Computed values

With GGA-PBEsol, we obtain for HgIn2S4 (Fd-3m) a formation energy from the elements of -0.5 eV/atom.
With optB86b-vdW, we obtain for VLaO4 (P21/c) a formation energy from the elements of -3.2 eV/atom.
With B3LYP, we obtain for trigonal ZrLi2F6 a formation energy from the elements of -3.7 eV/atom.
Calculations on cubic perovskite SnCsCl3 with optB88-vdW yield a formation energy from the elements of -1.7 eV/atom.
With PBE+D3, we obtain for Al2Mn3Si3O12 garnet (remark: D3 may have made this false) a formation energy from the elements of -2.5 eV/atom. In the lab, it shows a formation enthalpy of -5686.9 kJ/mol (spessartine, 298 K).
Calculations on YNaTe4O10 (P42/nbc) with HSE06 yield a formation energy from the elements of -1.6 eV/atom.
With r²SCAN0, we obtain for K2Mo2O7 (P-1) a formation energy from the elements of -2.2 eV/atom.
With RPBE, we obtain for Mg3SrSiN4 (I41/a) a formation energy from the elements of -0.8 eV/atom.
Calculations on tetragonal LuLiF4 with HSEsol yield a formation energy from the elements of -3.9 eV/atom.
Calculations on atokite (SnPd3) with vdW-DF3-opt2 yield a formation energy from the elements of -0.5 eV/atom.
With r²SCAN, we obtain for tetragonal AuCsCl3 perovskite a formation energy from the elements of -1.3 eV/atom.
Calculations on L12 Pt3Er with rVV10 yield a formation energy from the elements of -1.1 eV/atom. As measured, it has a formation enthalpy of -370 kJ/mol (give or take 0.019, by direct synthesis calorimetry).
Calculations on γ-Si3N4 with revPBE yield a formation energy from the elements of -0.7 eV/atom. Experiment gives it a formation enthalpy of -776 kJ/mol (powder, oxide melt drop solution calorimetry).
Calculations on In5CoCe (P4/mmm) with r²SCAN yield a formation energy from the elements of -0.3 eV/atom.
Calculations on orthorhombic ScLaO3 (Pnma) with optB88-vdW yield a formation energy from the elements of -3.8 eV/atom.
Calculations on CuAs2O4 (P42/mbc) with optB88-vdW yield a formation energy from the elements of -1.1 eV/atom.